DFT results

## rhombohedral iron(III) fluoride in #167, neutral V_Fe, 32-atom cell
r²SCAN results
remark: not the ground state
avg. 1NN radial relaxation around the defect (+ outward, − inward): 0.194 angstrom
maximum change in position of a host atom: 0.224 angstrom

## karelianite (vanadium(III) oxide)
GGA-PBEsol results
formation energy from the elements: -2.40 eV per atom
experiment: formation enthalpy -1219 kJ/mol (298 K, Kubaschewski thermochemical tables)

## rhombohedral ordered AlP0.4As0.6 in #160, (11-20) face, 4.0 Å film
SevenNet-l3i5 (machine-learned potential) results
surface energy σ: 0.63 J m⁻²

## VSi2, (001) film, about 10 Å thick, with Ta for the outermost V
DFT-LDA results
mean distance to the closest neighbouring atom: 2.468 angstrom
thickness between the outermost atoms: 8.558 angstrom
shortest interatomic distance between a substituted site and the remainder of the film: 2.498 angstrom